{"compound": "RbGd2CuO5", "space_group": "P4/mbm", "method": "GGA-PBE", "largest site-resolved magnetic moment [μ_B]": 6.79, "Js [T]": 0.00, "energy by which FM order is favored over the best competing order [meV per magnetic atom]": -3.8}
{"compound": "Gd4PdAs4", "space_group": "R3m", "method": "r2SCAN meta-GGA", "calculated E_gap [eV]": 0.00}
{"compound": "Zn2PtO4", "space_group": "Imma", "method": "r2SCAN meta-GGA", "volume per atom [Å³/atom]": 11.2}
{"compound": "BiCoAsO6", "space_group": "P312", "method": "r2SCAN+U", "enthalpy of formation [eV/atom]": -1.30}
{"compound": "CeRhPt2", "space_group": "P-3m1", "method": "r2SCAN meta-GGA", "compression modulus [GPa]": 188}
{"compound": "Cs2AgSnBr6", "space_group": "Fm-3m", "method": "r2SCAN+rVV10", "enthalpy of formation [eV/atom]": -1.29}
{"compound": "KYTe2", "space_group": "R-3m", "method": "r2SCAN+rVV10", "volume per atom [Å³/atom]": 35.0}
{"compound": "Ba3Er2O6", "space_group": "Cmce", "method": "r2SCAN meta-GGA", "enthalpy of formation [eV/atom]": -3.30}
{"compound": "SrRh3Ga2", "space_group": "P6/mmm", "method": "GGA-PBEsol", "enthalpy of formation [eV/atom]": -0.63}
{"compound": "Rb2NaYbF6", "space_group": "Fm-3m", "method": "GGA-PBEsol", "volume per atom [Å³/atom]": 17.0}
{"compound": "MnFeAlSn", "space_group": "I-4m2", "method": "r2SCAN meta-GGA", "enthalpy of formation [eV/atom]": -0.01}
{"compound": "potassium thioantimonate", "space_group": "I-43m", "method": "DD-r2SCANH with spin-orbit coupling", "lowest direct band-to-band transition energy minus band gap in DD-r2SCANH [eV]": 0.14}
{"compound": "RbNaMn2N2", "space_group": "P4/nmm", "method": "r2SCAN meta-GGA", "volume per atom [Å³/atom]": 20.0}
{"compound": "Ir3PSe4", "space_group": "Cc", "method": "HSE06+D3", "calculated smallest direct gap [eV]": 1.28, "calculated band gap with SOC [eV]": 0.98, "density [g/cc]": 11.26, "energy above the lowest-energy combination of other phases [meV per atom]": 108}
{"compound": "K2Mn2(SeO3)3", "space_group": "R3m", "method": "r2SCAN+U", "calculated E_gap [eV]": 3.65}
{"compound": "Au8In4Al7", "space_group": "Pm", "method": "r2SCAN meta-GGA", "density [g/cc]": 9.39, "energy above the lowest-energy combination of other phases [meV per atom]": 62, "cohesive energy (E_coh) [eV/atom]": 3.60, "electronic DOS g(EF) [per eV per atom]": 0.38}
{"compound": "cubic zirconium oxysulfide", "method": "r2SCAN meta-GGA", "enthalpy of formation [eV/atom]": -2.80}
{"compound": "KCuAs", "space_group": "P63/mmc", "method": "r2SCAN meta-GGA", "compression modulus [GPa]": 42}
{"compound": "strontium copper oxychloride", "space_group": "I4/mmm", "method": "r2SCAN+rVV10", "density [g/cc]": 4.68, "energy above the lowest-energy combination of other phases [meV per atom]": -27, "cohesive energy (E_coh) [eV/atom]": 4.79}
{"compound": "Mg2Zr6Pt", "space_group": "P-62m", "method": "r2SCAN meta-GGA", "net spin moment [Bohr magnetons per atom]": 0.00}
{"compound": "copper oxysulfate", "space_group": "Fddd", "method": "r2SCAN meta-GGA", "volume per atom [Å³/atom]": 11.1, "measured": "Cu2O(SO4) (C2/m): volume 11.94 Å³/atom (diffraction)"}
{"compound": "β-manganese dioxide", "method": "r2SCANh", "enthalpy of formation [eV/atom]": -1.91, "measured": "formation enthalpy -520 kJ/mol (β, 298.15 K)"}
{"compound": "Li2Mn3O7", "space_group": "C2/m", "method": "PBE+U", "net spin moment [Bohr magnetons per atom]": 0.00}
{"compound": "KZn4Sb3O12", "space_group": "R3", "method": "GGA-PBE", "density [g/cc]": 5.44, "energy above the lowest-energy combination of other phases [meV per atom]": -23, "cohesive energy (E_coh) [eV/atom]": 4.00}
{"compound": "Li2ZnSi4", "space_group": "I-4", "system": "start: r²SCAN", "method": "G0W0@r2SCAN", "smallest direct energy gap from single-shot GW with r²SCAN orbitals and eigenvalues [eV]": 1.37, "energy difference between the lowest direct and fundamental quasiparticle gaps (G₀W₀, r²SCAN starting point) [eV]": 0.73}
{"compound": "BaMg2Sb2", "space_group": "P-3m1", "method": "r2SCAN+rVV10", "net spin moment [Bohr magnetons per atom]": 0.00}
{"compound": "NaTiH4", "space_group": "P-6", "method": "r2SCAN meta-GGA", "net spin moment [Bohr magnetons per atom]": 0.17}
{"compound": "Fe2CrO3F3", "space_group": "R-3", "system": "transition: Néel", "method": "r2SCAN+U linear response, Monte Carlo", "antiferromagnetic ordering temperature T_N from linear-response exchange parameters [K]": 375}
{"compound": "Li2Mn5As4", "space_group": "I-42m", "method": "HSE06 hybrid DFT", "calculated smallest direct gap [eV]": 1.70}
{"compound": "Ge3N4", "space_group": "I-43d", "method": "r2SCAN meta-GGA", "volume per atom [Å³/atom]": 11.3}
{"compound": "Pt2CuSi", "space_group": "Fm-3m", "method": "r2SCAN meta-GGA", "volume per atom [Å³/atom]": 13.5}
{"compound": "Co2Al3", "space_group": "P-3m1", "method": "r2SCAN meta-GGA", "compression modulus [GPa]": 126}